Computed values

When VHfSe3Te (No. 6) is calculated with r2SCAN+D3(BJ), the E_f is -1.03 eV/atom.
We ran SCAN on FeAl5Cd (Ama2) and found that its calculated band-gap energy is 0.00 eV.
We ran r2SCAN+D3(BJ) on HfTe5 (Cmcm) (+3% uniaxial strain along [001]) and found that its average transverse strain is -0.588 %.
We ran DFT (r2SCAN) on MnNi6Zn (P-6m2) (-3.6% uniaxial strain along [1-100]) and found that its density of states within about 0.2 eV of the Fermi energy is 0.664 states/eV per atom, its spin polarisation in the vicinity of the Fermi level is -47.90 %, its maximum site-projected spin moment is 3.620 μB and its uniaxial tensile stress (negative in compression) is -7.415 GPa.
When C10H6F2N4 (No. 2) is calculated with rVV10, the volume is 10.1 Å³ per atom. Measurements on it find a volume of 10.78 Å³/atom (293 K, diffraction).
We ran DFT (r2SCAN) on Cu2Ga2SSe3 (No. 1) and found that its conduction-band effective mass is 0.10 mₑ.
We ran hybrid DFT (HSE06) on AgCdInSe3 (Cm) (Cm order with 57% unlike pairs) and found that its volume is 28.6 Å³ per atom.
We ran DFT (PBEsol) on cesium iridium fluoride (Cs2IrF6) (No. 164) and found that its net magnetization is 0.11 μB per atom.
We ran DFT (r2SCAN) on InAl4As4Sb (I-4m2) (on the lattice of GaAl4As4Sb) and found that its B0 is 81 GPa.
We ran PET-MAD-S 1.6 (machine-learned potential) on niobium bismuth sulfide (Nb2BiS6) (No. 12) (-0.5% biaxial strain in the (001) plane) and found that its volume is 23.8 Å³ per atom.
We ran rVV10 on C10H10Br2N2Pd (No. 12) (-1% biaxial strain in the (100) plane) (remark: doubtful) and found that its conduction-band effective mass is 1.43 mₑ.
We ran MACE-MPA-0+D3(BJ) (machine-learned potential) on alpha-SrAl2O4 (-1% biaxial strain in the (100) plane) and found that its elastic strain energy is 1.042 meV/atom and its average in-plane stress (tensile positive) is -1.215 GPa.
When SiTe (C2) (+0.5% uniaxial strain along [100]) is calculated with vdW-DF3-opt2, the volume is 30.6 Å³ per atom.
We ran DFT (PBEsol) on intermetallic NbW (No. 141) and found that its density of states within about 0.4 eV of the Fermi energy is 0.691 states/eV per atom.
When C4H2N4S4 (No. 15) (at 3 GPa) is calculated with PET-OMat-S+D3(BJ) (machine-learned potential), the volume is 12.3 Å³ per atom. As measured, C4H2N4S4 (C2/c) at ambient pressure has a volume of 15.05 Å³/atom (291 K, diffraction).
We ran hybrid DFT (HSE06) on orthorhombic SrMoO3 (-0.8% biaxial strain in the (001) plane) (remark: doubtful) and found that its volume is 12.2 Å³ per atom.
When ordered Sc0.75Al0.25N (No. 166) is calculated with DFT (r2SCAN), the volume is 10.7 Å³ per atom.
We ran PET-OMat-S (machine-learned potential) on nickel nitride (Ni3N) (No. 182) (-0.5% uniaxial strain along [1-100]) and found that its volume is 9.8 Å³ per atom.
When InCo2AsP (No. 42) is calculated with DFT (r2SCAN) (remark: doubtful: it includes the strain energy of another functional's geometry), the E_f is -0.04 eV/atom.
We ran BEEF-vdW on intermetallic FeCoPd4Ni10 (No. 12) (+1% uniaxial strain along [010], other dimensions held) and found that its density of states within about 0.4 eV of the Fermi energy is 1.237 states/eV per atom, its spin polarisation in the vicinity of the Fermi level is -58.32 % and its maximum site-projected spin moment is 2.761 μB.
We ran PET-MAD-S 1.6 (machine-learned potential) on sodium aluminum arsenide (NaAlAs) (No. 12) and found that its volume is 22.1 Å³ per atom.
When V2Pt2Se7Te (P3m1) (spins ferromagnetic) is calculated with r2SCAN+D3(BJ), the net magnetization is 0.20 μB per atom.
We ran r2SCAN+D4 on C8H6Se2 (No. 14) (on the lattice of C8H6S2) (remark: doubtful) and found that its conduction-band effective mass is 1.93 mₑ.
When PdTeI2 (No. 11) is calculated with PBEsol+DMFT, the largest local d moment surviving at long times in the paramagnet is 0.000 μB, the largest instantaneous d-shell moment m_inst is 0.713 μB and the effective mass enhancement is 1.012.
When intermetallic TiAu4 (No. 87) (-1.5% uniaxial strain along [110]) is calculated with DFT (r2SCAN) (remark: doubtful: the average over energy may be far from the value at the Fermi level itself, and can even change the other way), the density of states within about 0.2 eV of the Fermi energy is 0.642 states/eV per atom.
When intermetallic MnFeCo2Pb2 (No. 26) is calculated with DFT (LDA), the density of states within about 0.4 eV of the Fermi energy is 0.992 states/eV per atom, the spin polarisation in the vicinity of the Fermi level is -42.37 % and the maximum site-projected spin moment is 3.292 μB.
We ran B3PW91 on platinum zirconium tin selenide (PtZrSnSe6) (No. 149) and found that its calculated band-gap energy is 1.68 eV.
When palladium boride (Pd3B2) (No. 74) is calculated with DFT (r2SCAN) (remark: doubtful: it includes the strain energy of another functional's geometry), the E_f is 0.02 eV/atom.
When SnGe5Si2 (Pmm2) is calculated with vdW-DF3-opt2, the density of states within about 0.2 eV of the Fermi energy is 0.016 states/eV per atom.
When ScGa2YN4 (Pmm2) is calculated with DFT (r2SCAN), the hole effective mass (harmonic mean over directions) is 2.128 mₑ and the optical transition energy (median) is 6.051 eV.
When Sr3WS6 (C2/m) is calculated with GW (G0W0@HSE06), the calculated band-gap energy is 1.26 eV.
We ran DFT (PBEsol) on Fe5CoPt4 (Cmmm) and found that its calculated band-gap energy is 0.00 eV.